First-principles data

Calculations on PdAu in R-3m with DFT-PBE yield a lattice constant a of 2.873 Å and a lattice constant c of 13.92 Å.
With DFT-PBEsol, we obtain for CuAu-ordered In0.5Ga0.5Sb in P-4m2 a lattice constant a of 4.467 Å and a lattice constant c of 6.326 Å.
Calculations on Pd on the Pt site (PdPt) in Ti2PtNiSi2 in Pmn21 (1 in 4) with DFT (r2SCAN) yield a lattice constant a of 3.713 Å, a lattice constant b of 6.239 Å, a lattice constant c of 7.198 Å, a mean distance from the doped site to its 12 nearest neighbours of 2.704 Å and a change in volume per atom of -0.076 %.
Calculations on P on the Ge site (PGe) in PbGe in F-43m (1 in 16) with DFT-PBE yield a lattice constant a of 6.448 Å, a mean distance from the doped site to its 4 nearest neighbours of 2.765 Å and a change in volume per atom of -0.046 %.
With PBE+D3(BJ), we obtain for CuBiSCl2 in Cmcm a lattice constant a of 4.015 Å, a lattice constant b of 12.50 Å and a lattice constant c of 8.444 Å. In experiments on it, a = 3.969, b = 12.786, c = 8.597 Å (diffraction, on the paper's own axes).
Calculations on Zn on the In site (ZnIn) (site 1 of 2) in In2GaSb3 in P3m1 (1 in 8) with DFT-PBEsol yield a lattice constant a of 4.475 Å, a lattice constant c of 11.03 Å, a mean distance from the doped site to its 4 nearest neighbours of 2.611 Å and a change in volume per atom of -2.325 %.
Calculations on ordered In0.2Ga0.4Al0.4Sb in R3m with DFT-PBE yield a lattice constant a of 4.460 Å, a lattice constant c of 54.63 Å, a density of 4.855 g/cm³, a mean distance to the nearest neighbour of 2.708 Å and a shortest distance between two atoms of 2.687 Å.
With DFT-PBEsol, we obtain for a (11-20) film of InGaN2 (about 8 Å thick (on the ordered crystal's own axes)) a lattice constant a of 5.500 Å, a lattice constant b of 5.809 Å, a mean distance to the nearest neighbour of 1.958 Å and a height between the outermost atoms of 7.062 Å.
Calculations on Se on the P site (SeP) (next to 4 In) in ordered In0.8Ga0.2P in Imm2 (20% Se) with DFT (r2SCAN) yield a lattice constant a of 4.186 Å, a lattice constant b of 21.11 Å, a lattice constant c of 5.853 Å, a mean distance from the doped site to its 4 nearest neighbours of 2.738 Å and a change in volume per atom of 5.352 %.
Calculations on Sn2GeSi5 in Cmm2 with DFT-PBEsol yield a lattice constant a of 8.077 Å, a lattice constant b of 8.104 Å and a lattice constant c of 5.764 Å.
With DFT-PBE, we obtain for AlBNP in P3m1 (under -1% of biaxial strain in the (0001) plane (on the ordered crystal's own axes)) a lattice constant a of 3.141 Å and a lattice constant c of 5.347 Å.
Calculations on Zr on the Sc site (ZrSc) in ordered Sc0.5In0.5N in R-3m (under +1.2% of biaxial strain in the (0001) plane ({111} on the underlying cubic axes), 25% Zr) with DFT-PBEsol yield a lattice constant a of 3.291 Å, a lattice constant c of 15.67 Å, a mean distance from the doped site to its 6 nearest neighbours of 2.264 Å and a change in volume per atom of 1.313 %.
Calculations on P on the Ge site (PGe) (next to 2 Ge and 2 Sn) in ordered Sn0.5Ge0.5 in Pm (25% P) with DFT-PBEsol yield a lattice constant a of 5.828 Å, a lattice constant b of 4.478 Å, a lattice constant c of 8.544 Å, a mean distance from the doped site to its 4 nearest neighbours of 2.516 Å and a change in volume per atom of -2.177 %.
Calculations on rock-salt LaP with DFT-PBE yield a lattice constant a of 6.049 Å, a density of 5.097 g/cm³, a mean distance to the nearest neighbour of 3.025 Å and a mean distance from P to its 6 nearest neighbours of 3.025 Å. As measured, it has a = 6.01 Å (rock-salt) and a density of 5.157 g/cm³ (X-ray).
With DFT-PBEsol, we obtain for PdInSn2 in P-3m1 a lattice constant a of 4.485 Å, a lattice constant c of 5.434 Å, a density of 8.047 g/cm³, a mean distance to the nearest neighbour of 2.750 Å and a shortest distance between two atoms of 2.717 Å.
With DFT-PBEsol, we obtain for La substituting for Sr in BaSrGa3Al in P3m1 (1 in 4) a lattice constant a of 4.382 Å, a lattice constant c of 9.689 Å, a mean distance from the doped site to its 12 nearest neighbours of 3.392 Å and a change in volume per atom of -1.262 %.
With PBE+D3(BJ), we obtain for As substituting for S (site 2 of 3) in HfSnS3Se in P3m1 (1 in 12) a lattice constant a of 3.681 Å, a lattice constant c of 11.49 Å, a mean distance from the doped site to its 3 nearest neighbours of 2.685 Å and a change in volume per atom of -1.658 %.
With DFT-PBE, we obtain for β-Si3N4 in P63/m a lattice constant a of 7.664 Å, a lattice constant c of 2.926 Å, a density of 3.130 g/cm³, a mean distance to the nearest neighbour of 1.745 Å and a mean distance from Si to its 4 nearest neighbours of 1.747 Å. In the lab, it shows a = 7.608, c = 2.911 Å (β (hP14)) and a density of 3.1 g/cm³ (β, ceramic, hot-pressed).
Calculations on CdInAlO4 in R3m with DFT-PBEsol yield a lattice constant a of 3.321 Å, a lattice constant c of 27.00 Å, a density of 6.149 g/cm³, a mean distance to the nearest neighbour of 1.997 Å and a shortest distance between two atoms of 1.844 Å.
With DFT (r2SCAN), we obtain for Ge on the As site (GeAs) (site 2 of 5) in In7P2As5 in R3m (6.67% Ge) a lattice constant a of 4.274 Å, a lattice constant c of 73.53 Å, a mean distance from the doped site to its 4 nearest neighbours of 2.605 Å and a change in volume per atom of 0.030 %.
Calculations on Sn on the Ga site (SnGa) (site 1 of 2) in ordered In0.4Ga0.6As in F222 (1 in 9) with DFT-PBEsol yield a lattice constant a of 5.872 Å, a lattice constant b of 5.874 Å, a lattice constant c of 29.48 Å, a mean distance from the doped site to its 4 nearest neighbours of 2.657 Å and a change in volume per atom of 2.509 %.
With DFT (LDA), we obtain for MgSiO3 in C2/m a lattice constant a of 12.32 Å, a lattice constant b of 2.883 Å and a lattice constant c of 5.569 Å.
Calculations on Zn on the Ga site (ZnGa) in chalcopyrite CuGaSe2 in I-42d (1 in 8) with DFT-PBE yield a lattice constant a of 5.655 Å, a lattice constant c of 11.32 Å, a mean distance from the doped site to its 4 nearest neighbours of 2.475 Å and a change in volume per atom of -0.303 %.
Calculations on CoSnCl6 in R3 with rev-vdW-DF2 yield a lattice constant a of 6.192 Å, a lattice constant c of 17.34 Å, a density of 3.378 g/cm³, a mean distance to the nearest neighbour of 2.419 Å and a mean spacing of the layers of 5.780 Å.
Calculations on ordered W0.5Mo0.5S2 in Pmma with PBE+D3(BJ) yield a lattice constant a of 12.10 Å, a lattice constant b of 3.151 Å, a lattice constant c of 5.459 Å, a density of 6.513 g/cm³, a mean distance to the nearest neighbour of 2.402 Å and a mean spacing of the layers of 6.048 Å.
With DFT-PBEsol, we obtain for ordered Cd0.5Zn0.5Ga2O4 in F-43m a lattice constant a of 8.503 Å.
Calculations on TiTaAlC in P-3m1 with DFT-PBEsol yield a lattice constant a of 3.053 Å and a lattice constant c of 13.76 Å.
Calculations on Se on the I site (SeI) in Rb2PtI6 in Fm-3m (1 in 24) with DFT-PBEsol yield a lattice constant a of 11.10 Å, a mean distance from the doped site to its nearest neighbour of 2.441 Å and a change in volume per atom of -1.320 %.
With DFT-PBE, we obtain for Ga3B2As4Sb in R3m a lattice constant a of 3.871 Å, a lattice constant c of 48.12 Å, a density of 5.204 g/cm³, a mean distance to the nearest neighbour of 2.290 Å and a shortest distance between two atoms of 2.082 Å.
With DFT-PBEsol, we obtain for Mo on the Ta site (MoTa) (site 2 of 2) in CaZrTa2O8 in C2 (1 in 4) a lattice constant a of 6.826 Å, a lattice constant b of 10.70 Å, a lattice constant c of 5.000 Å, a mean distance from the doped site to its 4 nearest neighbours of 1.877 Å and a change in volume per atom of -0.266 %.
With DFT-PBEsol, we obtain for BaSrTi2O6 in Cm a lattice constant a of 7.949 Å, a lattice constant b of 7.855 Å and a lattice constant c of 3.934 Å.
Calculations on Cl on the O site (ClO) (site 2 of 5) in ordered Ge0.5Si0.5O2 in C2 (1 in 24) with DFT-PBEsol yield a lattice constant a of 8.999 Å, a lattice constant b of 5.143 Å, a lattice constant c of 8.532 Å, a mean distance from the doped site to its 2 nearest neighbours of 2.215 Å and a change in volume per atom of 4.288 %.